DFT results

VReFe4 (space group F-43m) (+1% biaxial strain in the (001) plane) was studied in MACE-MPA-0 (machine-learned potential), where its volume equals 12.1 Å³ per atom.

rhombohedral ordered Zr0.75Ti0.25S2 (space group R-3m) was studied in r²SCAN+D3(BJ), where its volume equals 22.4 Å³ per atom.

rhombohedral SrLa2SnO6 (space group R3) was studied in MACE-MPA-0 (machine-learned potential), where its volume equals 16.3 Å³ per atom.

tetragonal TaTiWMo5 (space group I4mm) was studied in PBEsol, where its volume equals 15.6 Å³ per atom.

Within PBEsol, tetragonal Ta4Os2NiPdSn4 (space group I-4) (-1.5% biaxial strain in the (001) plane) is found to have a volume of 18.8 Å³ per atom.

cubic TaWNiAl (space group F-43m) was studied in PBEsol, where its volume equals 14.7 Å³ per atom.

tetragonal Ag2CoSiTe4 (space group I-42m) (+2.4% biaxial strain in the (001) plane) was studied in r2SCAN, where its volume equals 29.8 Å³ per atom.

L12 Cu3Ag (space group Pm-3m) was studied in OFR2, where its volume equals 12.7 Å³ per atom.

Within r2SCAN, tetragonal Pd7AlGe2 (space group I4/mmm) is found to have a volume of 15.6 Å³ per atom.

monoclinic Ir5Co (space group C2/m) (spins parallel) was studied in PBEsol, where its volume equals 13.5 Å³ per atom.

CoNiIn12 (space group I4/mmm) (+0.75% biaxial strain in the (110) plane) was studied in PET-OMat-S (machine-learned potential), where its volume equals 24.3 Å³ per atom.

monoclinic K2PbCd2Te4 (space group C2/m) (+2% uniaxial strain along [100]) was studied in HSE06, where its volume equals 36.6 Å³ per atom.

monoclinic ordered NaLiMg0.5Zn0.5Te2 (space group Cm) (+3.6% uniaxial strain along [010]) was studied in r²SCAN+rVV10, where its volume equals 27.1 Å³ per atom.

Within PBEsol, tetragonal Nd2ScNO3 (space group I4mm) is found to have a volume of 13.8 Å³ per atom.

Within PBEsol, monoclinic CaFeRhP2 (space group C2) (remark: doubtful: it relaxed to a cell whose proportions differ from the given one's by over 8%) is found to have a volume of 14.6 Å³ per atom.

Within r²SCAN+rVV10, monoclinic ordered Zr0.25Hf0.75S0.25Se1.75 (space group Cm) is found to have a volume of 25.0 Å³ per atom.

rhombohedral AlGa6As7 (space group R3m) was studied in PET-OMat-S+D3(BJ) (machine-learned potential), where its volume equals 22.9 Å³ per atom.

monoclinic TaMo2W3Al2 (space group C2) (-0.5% biaxial strain in the (001) plane) was studied in PET-OMat-S (machine-learned potential), where its volume equals 15.7 Å³ per atom.

Within PBEsol, orthorhombic GaScBi2 (space group Ama2) is found to have a volume of 27.9 Å³ per atom.

Within PBEsol, rhombohedral Sn2Ge2Si3 (space group R3m) (+0.8% biaxial strain in the (0001) plane) is found to have a volume of 24.9 Å³ per atom.

Within rVV10, triclinic C4H4TlI3N2 (space group P-1) (+1.5% uniaxial strain along [010]) is found to have a volume of 20.3 Å³ per atom.

Within optB88-vdW, trigonal SnGeTe3 (space group P-31m) (-2% biaxial strain in the (0001) plane) is found to have a volume of 32.7 Å³ per atom.

C15 ZrFe2 (-1% biaxial strain in the (001) plane) was studied in PBEsol, where its volume equals 13.7 Å³ per atom. When unstrained ZrFe2 (Fd-3m) is measured, the volume is 14.83 Å³/atom (diffraction).

trigonal Zr6C2N (space group P-31m) was studied in SevenNet-0 (machine-learned potential), where its volume equals 17.2 Å³ per atom.